Calculated properties

At the optB86b-vdW level, KEuGeS4 in P21 shows a μ_spin(Eu) of 6.40 Bohr magnetons. At the MS2 level, perovskite YTiO3 in Pnma (remark: without LO-TO splitting) shows a highest-frequency Γ mode without LO–TO splitting of 622 cm^-1. When it is measured, the highest zone-centre phonon is 650 cm⁻¹ (single crystal, 80 K, polarized Raman scattering). At the r2SCAN0 level, Ba3MgSb2O9 in P63/mmc shows a cell volume per atom of 14 Å³/atom. In experiments on it, the volume is 14.21 Å³/atom (diffraction). According to HSE06+D3, α-yttrium has a lattice parameter a of 3.580 Å and a cell parameter along the c axis of 5.721 Å. In the lab, it shows a = 3.648 Å (α, powder, minor phase in V-Ti-Cr-Fe alloy, XRD Rietveld refinement).